DFT results

- Os2NbGa (Fm-3m), (211) slab: r²SCAN work function 4.2 eV
- Lu2Si2O7 (C2/m): r²SCAN hydrogenic donor ionization energy E_D 129.6 meV, donor Bohr radius 6.7 Å, ε_static (point-charge screening) 8.5
- CuScS2 (P3m1): r²SCAN V/N 18 Å3/atom; vs experimental value: volume = 18.40 Å³/atom (diffraction)
- Ni8InSn8O3(BO3)15 (R3): r2SCAN+U (remark: the magnetic order is undecided) maximum local magnetic moment 1.74 μB, μ_0M_s 0.00 T, lowest energy among non-FM spin configurations, referenced to FM 0.0 meV per magnetic atom
- K2Se3 (Cmc21): HSE06 calculated bandgap energy 1.5 eV
- Tm2O2(CN2) (P-3m1): r²SCAN V/N 13 Å3/atom
- ScHf2Sb (Cmcm), (010) surface: RPBE non-dissociative H2O adsorption energy with the RPBE functional -0.59 eV
- LaCo8Si5 (I4/mcm): r²SCAN lowest formation energy of an A_B + B_A antisite defect pair -0.10 eV